Lattice constant c: theory against experiment

### V2GeC MAX phase
| source | value | notes |
|---|---|---|
| experiment | 12.253 Å | powder, X-ray diffraction |
| experiment | 12.242 Å | 293 K, powder XRD |
| experiment | 12.25 Å | MAX phase |
| optB88-vdW | 12.11 Å | calculated |
| r²SCAN0 | 11.71 Å | calculated |
| PBE0 | 11.86 Å | calculated |
| HSE06 | 11.83 Å | calculated |
| LDA | 11.95 Å | calculated |
| PBEsol | 12.08 Å | calculated |
| r2SCAN | 12.03 Å | calculated |
| PBE | 12.21 Å | calculated |

### Zr4Al3 (P6/mmm)
| source | value | notes |
|---|---|---|
| experiment | 5.405 Å | hexagonal |
| experiment | 5.39 Å | Z |
| r2SCAN | 5.382 Å | calculated |

### CePdCd (P-62m)
| source | value | notes |
|---|---|---|
| experiment | 4.058 Å | - |
| experiment | 4.064 Å | - |
| PBEsol | 3.977 Å | calculated |

### CoSb2O6 (P42/mnm)
| source | value | notes |
|---|---|---|
| experiment | 9.276 Å | powder, neutron diffraction |
| experiment | 9.276 Å | trirutile |
| experiment | 9.28 Å | trirutile |
| optB88-vdW | 9.482 Å | calculated |
| PBEsol | 9.378 Å | calculated |
| LDA | 9.308 Å | calculated |
| rev-vdW-DF2 | 9.461 Å | calculated |
| HSE06 | 9.282 Å | calculated |
| r2SCAN | 9.328 Å | calculated |
| vdW-DF-cx | 9.421 Å | calculated |
| PBE | 9.466 Å | calculated |

### Hf4Al3 (P6/mmm)
| source | value | notes |
|---|---|---|
| experiment | 5.429 Å | powder |
| r2SCAN | 5.404 Å | calculated |
| PBEsol | 5.352 Å | calculated |

### NaFeO2 (R-3m)
| source | value | notes |
|---|---|---|
| experiment | 15.96 Å | F5_1 type |
| LDA | 15.22 Å | calculated |

### WC-type TaN
| source | value | notes |
|---|---|---|
| experiment | 2.883 Å | diffraction |
| r2SCAN | 2.885 Å | calculated |
| PBE | 2.898 Å | calculated |
| PBEsol | 2.871 Å | calculated |

### TiSe (P63/mmc)
| source | value | notes |
|---|---|---|
| experiment | 6.205 Å | NiAs type |
| experiment | 6.301 Å | B8_1 |
| experiment | 6.232 Å | NiAs type |
| experiment | 6.233 Å | hexagonal |
| PBEsol | 6.756 Å | calculated |

### ScTaN2 (P63/mmc)
| source | value | notes |
|---|---|---|
| experiment | 10.569 Å | ScMN2-type (inverse MAX phase), powder X-ray diffraction |
| PBE | 10.61 Å | calculated |
| r2SCAN | 10.62 Å | calculated |
| PBEsol | 10.52 Å | calculated |

### NaMnSb (P4/nmm)
| source | value | notes |
|---|---|---|
| experiment | 7.555 Å | neutron powder diffraction |
| experiment | 7.515 Å | powder, 24 K, neutron diffraction |
| experiment | 7.557 Å | Cu2Sb type |
| PBEsol | 7.402 Å | calculated |
| HSE06 | 7.208 Å | calculated |

### Gd3Mn2C6 (P63/m)
| source | value | notes |
|---|---|---|
| experiment | 5.049 Å | single crystal, single-crystal X-ray diffraction |
| PBE+U | 5.051 Å | calculated |

### ZrNi2Si2 (I4/mmm)
| source | value | notes |
|---|---|---|
| experiment | 9.68 Å | diffraction |
| r2SCAN | 9.642 Å | calculated |
| PBEsol | 9.635 Å | calculated |

### 4H-NbSe2
| source | value | notes |
|---|---|---|
| experiment | 25.23 Å | 4Ha, 293 K |
| PBE+D3(BJ) | 24.45 Å | calculated |
| r²SCAN+D3(BJ) | 25.26 Å | calculated |

### Pr2NiO4 (P42/ncm)
| source | value | notes |
|---|---|---|
| experiment | 12.17 Å | diffraction |
| PBE+U | 12.29 Å | calculated |

### Sc2Al (P63/mmc)
| source | value | notes |
|---|---|---|
| experiment | 6.166 Å | Ni2In type, powder, X-ray diffraction |
| SCAN | 6.169 Å | calculated |
| vdW-DF2 | 6.206 Å | calculated |
| rev-vdW-DF2 | 6.107 Å | calculated |
| LAK | 6.203 Å | calculated |
| r2SCAN | 6.168 Å | calculated |
| PBEsol | 6.086 Å | calculated |
| PBE+D3 | 6.062 Å | calculated |
| optB88-vdW | 6.124 Å | calculated |

### LiMnInF6 (P321)
| source | value | notes |
|---|---|---|
| experiment | 4.78 Å | - |
| PBE+U | 4.846 Å | calculated |